Computed values

At the N12 level, AlCoNiRh (Pmmm) shows a net magnetization of 0.4 μB/atom.
According to optB88-vdW, HgMnSSe (Cm) (remark: not the ground state) has a net magnetization of 1.2 μB/atom.
According to HISS, GdPd2In (Immm) has a net magnetization of 1.8 μB/atom.
According to rev-vdW-DF2, kagome iron germanide (-3.6% uniaxial strain along [1-100], other dimensions held) has a net magnetization of 0.7 μB/atom. In the lab, unstrained FeGe (cubic B20, P213) shows a saturation moment per atom of 0.5 μB.
According to HSE, Fr2MnI2Cl4 (I4/mmm) (+1% biaxial strain in the (001) plane, other dimensions held) has a net magnetization of 0.3 μB/atom.
At the HSE level, MgMn3SSeTe2 (Pm) (on the lattice of MgCd3SeSTe2) shows a net magnetization of 1.9 μB/atom.
At the WC+U level, NiO (nickel oxide) (R-3m) (-2.25% uniaxial strain along [11-20]) shows a net magnetization of 0.0 μB/atom.
At the HSE level, WVTe4 (R3m) shows a net magnetization of 0.2 μB/atom.
At the HSE level, Nb3CrC4 (Pm-3m) (+2% biaxial strain in the (001) plane) shows a net magnetization of 0.3 μB/atom.
At the HSE12s level, ErMg2 (Fd-3m) shows a net magnetization of 1.1 μB/atom.
According to r2SCAN+rVV10, Fe3Ge (Fm-3m) has a net magnetization of 1.8 μB/atom. When Fe3Ge (Fm-3m) is measured, the saturation moment per atom is 1.323 μB (saturation magnetisation).
At the LDA level, VSe (P63/mmc) (-1.6% biaxial strain in the (0001) plane) (remark: not the ground state) shows a net magnetization of 0.8 μB/atom.
According to GGA-PBEsol, AgCoIrNi (Pmm2) (-0.5% uniaxial strain along [010]) has a net magnetization of 0.6 μB/atom.
According to optB88-vdW+SOC, Mn3CrAl2B4 (Cm) has a net magnetization of 0.0 μB/atom.
At the AM05 level, CdHgMn2Te4 (P3m1) (remark: not the ground state) shows a net magnetization of 1.3 μB/atom.
According to GGA-PBEsol, AlCo2Ta (Fm-3m) (-2.25% uniaxial strain along [110]) has a net magnetization of 0.5 μB/atom. As measured, unstrained AlCo2Ta (Fm-3m) has a saturation moment per atom of 0.375 μB.